DFT results

LaMnGeH (P4/nmm, no. 129) was studied in r²SCAN, where its net spin moment equals 0.00 μ_B/atom.
Within r²SCAN, Be(BF4)2 (beryllium tetrafluoroborate) (P4/ncc, no. 130) is found to have a net spin moment of 0.00 μ_B/atom.
Sr2MnFeSn2 (P4/nmm) was studied in r²SCAN, where its calculated density equals 5.29 g cm⁻³, its formation energy with respect to competing phases equals 146 meV atom⁻¹, its cohesive energy per atom equals 3.39 eV per atom and its electronic DOS g(EF) equals 0.03 per eV per atom.
Sr2NiNbO6 (I4/m, no. 87) was studied in HSE06, where its Eg (HSE06) equals 0.90 eV.
Within r²SCAN, NaMnVO4 (Cmcm, no. 63) is found to have a min(donor d weight at VB edge, acceptor d weight at CB edge) of 60 %.
Within LDA, Rb2SnI6 (rubidium hexaiodostannate) (Fm-3m, no. 225) (compare: elements) is found to have a volume in the local-density approximation of 38.98 Å^3/atom and a LDA formation energy of -0.845 eV per atom. In the lab, Rb2SnI6 (Fm-3m) shows a volume of 43.36 Å³/atom (diffraction).
RbTl2Br3 (P-3m1, no. 164) was studied in r²SCAN+rVV10, where its formation energy per atom equals -1.30 eV per atom.
NaNiFeO3 (P3m1, no. 156) was studied in r²SCAN (remark: the magnetic order is undecided), where its site magnetic moment (max.) equals 3.83 μB, its saturation magnetic polarisation Js equals 0.00 T and its magnetic energy difference ΔE = E_other − EFM (lowest-energy other order) equals -57.6 meV per magnetic atom.
Within HSE06, Li2TiN2 (Pmma, no. 51) is found to have a calculated minimum direct band gap of 2.81 eV and a calculated density of 2.84 g cm⁻³.
Within HSE06, BaBiF6 (P-1, no. 2) is found to have a calculated band gap of 2.51 eV.
Within r²SCAN+D4, C2H5NCl (C2/m, no. 12) is found to have a net spin moment of 0.00 μ_B/atom.
BaAu2As4 (Fddd, no. 70) was studied in r²SCAN, where its net spin moment equals 0.00 μ_B/atom.
Within r²SCAN, Sc2Ni2Ge (I4/mmm, no. 139) is found to have an average volume per atom of 16.8 Å^3/atom.
Within r²SCAN, Cd3V2O8 (cadmium orthovanadate) (C2/m, no. 12) is found to have a net spin moment of 0.00 μ_B/atom.
Within HSE06, Lu4In2O9 (C2/m, no. 12) is found to have a calculated minimum direct band gap of 3.88 eV and a calculated density of 9.30 g cm⁻³.
Within r²SCAN0, Mg2BeF6 (P-31m) is found to have a calculated minimum direct band gap of 11.30 eV, a calculated density of 3.48 g cm⁻³ and a formation energy with respect to competing phases of 218 meV atom⁻¹.
K2Na2O(O2) (Immm, no. 71) was studied in r²SCAN+rVV10, where its calculated density equals 2.34 g cm⁻³ and its cohesive energy per atom equals 3.00 eV per atom.
Within r²SCAN, BaTa2O6 (C2/m) is found to have a G of 46 GPa and a Young's modulus of 118 GPa.
Within r²SCAN, Cs3CuO2 (P21/m, no. 11) is found to have a calculated density of 4.88 g cm⁻³, a formation energy with respect to competing phases of 10 meV atom⁻¹ and a cohesive energy per atom of 3.07 eV per atom.
Mn2F5 (Immm) was studied in r²SCAN+U, where its site magnetic moment (max.) equals 4.12 μB, its saturation magnetic polarisation Js equals 0.00 T and its magnetic energy difference ΔE = E_other − EFM (lowest-energy other order) equals -3 meV per magnetic atom.
Within PBE, Li4WO5 (P-1, no. 2) is found to have a calculated density of 5.28 g cm⁻³, a formation energy with respect to competing phases of -63 meV atom⁻¹ and a cohesive energy per atom of 5.26 eV per atom.
Y2MgGe2 (P4/mbm, no. 127) was studied in r²SCAN, where its average volume per atom equals 22.4 Å^3/atom.
Within HSE06, cubic lead hafnate is found to have a formation energy per atom of -2.52 eV per atom.
Within HSE06, BiB2AsO6 (Pc, no. 7) is found to have a calculated band gap of 5.37 eV.